DFT results

We ran DFT (PBEsol) on Bi2YLi3 (space group P-3m1, No. 164) and found that its formation energy is -0.72 eV/atom. When Al4RhNi2 (space group R-3m, No. 166) is calculated with PET-OMat-S (machine-learned potential), the bulk modulus is 138 GPa. We ran r2SCAN+D3(BJ) on CdGeTeO6 (space group P-31m) (-1.5% biaxial strain in the (0001) plane) and found that its strain normal to the (0001) plane is 1.310 %. When CoNiInSb (space group Pmma) (+1.5% biaxial strain in the (100) plane) is calculated with HSE06 hybrid DFT, the calculated band gap is 0.00 eV. When Al3BAs3Sb (space group Amm2, No. 38) (-3% uniaxial strain along [001]) is calculated with DFT-LDA, the calculated band gap is 0.83 eV. When Y6In3O2 (space group I4/mmm) (+1.6% biaxial strain in the (001) plane) is calculated with HISS, the calculated band gap is 0.00 eV. We ran DFT (PBEsol) on CuFeO2 (space group C2/m) (+2.4% biaxial strain in the (001) plane) and found that its volume is 11.3 Å³/atom. Experiment gives unstrained CuFeO2 (R-3m) a volume of 11.41 Å³/atom (diffraction). When ZnPt3Mn2 (space group P-3m1, No. 164) is calculated with DFT (PBEsol) (remark: not the ground state), the density of states within about 0.4 eV of the Fermi level is 0.533 states/eV per atom, the spin polarisation near the Fermi level is -26.90 % and the largest spin moment on one atom is 3.772 μB. When SiH8 (space group I-4m2) is calculated with HSE06+D3, the volume is 11.9 Å³/atom. When TiTa2Si3C6 (space group P3m1, No. 156) (+3% biaxial strain in the (11-20) plane) is calculated with DFT (PBEsol) (remark: doubtful: the average over energy may be far from the value at the Fermi level itself, and can even change the other way), the density of states within about 0.4 eV of the Fermi level is 0.318 states/eV per atom. We ran HSE06+D3(BJ) on C2H12F6N6Ti (space group C2/m, No. 12) (at 2 GPa) and found that its volume is 8.8 Å³/atom. When CSe2 (space group P4_2/mnm, No. 136) (at 0.5 GPa, started as P41212) is calculated with evGW0@r2SCAN, the calculated band gap is 4.41 eV. When Pd2PtMn (space group P4/mmm, No. 123) is calculated with PET-OMat-S (machine-learned potential), the elastic constant C44 is 86.29 GPa, the Poisson's ratio (Hill average) is 0.334, the longitudinal speed of sound in a polycrystal is 4.237 km/s, the transverse speed of sound in a polycrystal is 2.117 km/s and the elastic Debye temperature is 286.4 K. When La2Mn4RhB4 (space group Fmmm) is calculated with PBEsol+SOC, the density of states within about 0.4 eV of the Fermi level is 0.684 states/eV per atom, the largest spin moment on one atom is 1.909 μB and the largest orbital moment on one atom, in size is 0.028 μB. When MnFe (space group R-3m) is calculated with DFT-LDA, the magnetic moment is 0.00 μB/atom. We ran DFT (PBEsol) on Sc3HfAg4 (space group I4/mmm) (I4/mmm order with 50% unlike pairs) and found that its longitudinal speed of sound in a polycrystal is 4.221 km/s, its transverse speed of sound in a polycrystal is 1.999 km/s and its elastic Debye temperature is 249.8 K.